Simulation summary

| Compound | Symmetry | System | Method | Result | lab value |
|---|---|---|---|---|---|
| YAG (Al₅O₁₂Y₃) | - | - | r2SCANh | formation energy -3.6 eV per atom | formation enthalpy = -7177 kJ/mol (298 K, calorimetry) |
| marcasite-type As₂Ru | - | at the r²SCAN equilibrium geometry | G0W0@HSE06 | theoretical band gap 1.0 eV | band gap = 0.8 eV (powder, 300 K, optical reflectance) |
| rhombohedral Na₃Li(SO₄)₂·6H₂O | R3c, rhombohedral | - | HSE06+D3 | elastic constant C33 61.7 GPa; elastic constant C44 15.7 GPa; elastic constant C66 18.0 GPa | - |
| orthorhombic ClOV | Pmmn, orthorhombic | - | LAK | theoretical least direct gap 1.25 eV | band gap = 2.1 eV |
| chalcopyrite P₂SiZn | - | - | HSE06 | bulk modulus 92 GPa | bulk modulus = 97.5 GPa (powder) |
| hexagonal Si₃Ti₅ | - | - | r2SCAN+D4 | bulk modulus 150 GPa | bulk modulus = 140 GPa (single crystal, Hill average of elastic constants measured by resonance) |
| GdIn3 | Pm-3m | - | vdW-DF-cx | lattice constant a 4.597 Å | a = 4.61 Å (AuCu3 type, X-ray diffraction) |
| rutile MnF2 | P42/mnm | - | r2SCAN+D4 | elastic constant C33 171 GPa; elastic constant C44 28.2 GPa; elastic constant C66 73.7 GPa | C33 = 169.1 GPa (single crystal, 200 K, ultrasonic velocity), C44 = 30.9 GPa (rutile, single crystal, resonance frequency), C66 = 74.42 GPa (single crystal, 200 K, ultrasonic velocity) |
| monoclinic EuK₂Se₅Si | P2₁/c, monoclinic | - | r²SCAN | net magnetic moment 0.8 μB per atom | - |
| cubic Eu₃Fe₅O₁₂ | Ia3̄d, cubic | - | HSEsol | lattice constant a 12.370 Å | a = 12.488 Å (cubic, powder, 303 K, X-ray diffraction) |
| orthorhombic GdPt | Pnma, orthorhombic | - | r²SCAN | net magnetic moment 3.6 μB per atom | saturation moment per atom = 3.35 μB (polycrystal, 4.2 K, spontaneous magnetization) |
| tetragonal KO2 | I4/mmm | - | revTPSS | theoretical band gap 0.2 eV | - |
| PrRu4P12 | Im-3 | - | PBE0 | formation energy -0.8 eV per atom | - |
| hexagonal HoMnO₃ | P6₃cm, hexagonal | - | vdW-DF-cx | volume 12 Å³ per atom | volume = 12.43 Å³/atom (diffraction) |
| L12 Pt₃Sc | - | - | BEEF-vdW | net magnetic moment 0.0 μB per atom | - |
| triclinic B₁₀Ba₂O₁₇ | P1̄, triclinic | - | HSE06+D3 | theoretical band gap 7.8 eV | - |
| trigonal Nb₄O₁₅Sr₅ | P3̄c1, trigonal | - | HSE06 | lattice constant a 5.654 Å; lattice constant c 22.990 Å | a = 5.655 Å (powder X-ray diffraction) |
| monoclinic Ba₃Se₉Ta₂ | P2₁/c, monoclinic | - | HSE06+D3 | volume 27 Å³ per atom | volume = 28.37 Å³/atom (273 K, diffraction) |
| NaFeO2 | Pna21 | - | MS2 | lattice constant a 5.667 Å; lattice constant b 7.037 Å; lattice constant c 5.384 Å | a = 5.672, b = 7.136, c = 5.377 Å (diffraction, on the paper's own axes) |
| Mg4Nb2O9 | P-3c1 | - | PBEsol | static dielectric constant 14 | static permittivity = 11 (corundum structure, microwave range) |
| cubic Al₂₀LaV₂ | Fd3̄m, cubic | - | PBE | formation energy -0.2 eV per atom | - |
| orthorhombic AsZn | - | at the r²SCAN equilibrium geometry | an optimally tuned hybrid with spin-orbit coupling | theoretical least direct gap 1.26 eV | - |
| Ba4Ru3O10 | Cmce | - | rVV10 | lattice constant a 5.830 Å; lattice constant b 13.383 Å; lattice constant c 13.226 Å | a = 5.767, b = 13.245, c = 13.064 Å (10 K, neutron powder diffraction, on the paper's own axes) |
| orthorhombic NiO₄S | Cmcm, orthorhombic | - | r2SCAN0 | lattice constant a 5.137 Å; lattice constant b 7.822 Å; lattice constant c 6.300 Å | a = 5.155, b = 7.842, c = 6.338 Å (diffraction, on the paper's own axes) |